DFT results

At the DFT-r2SCAN level, zinc-blende InSb ([111] axis strained uniaxially by -0.5%) shows a cell volume per atom of 35 Å³/atom. Experimentally, unstrained InSb (F-43m) has a volume of 33.98 Å³/atom (diffraction).
At the PBEsol0 level, ScNbZr2F6 [Amm2] (at 6 GPa) shows a calculated band-gap energy of 0.0 eV.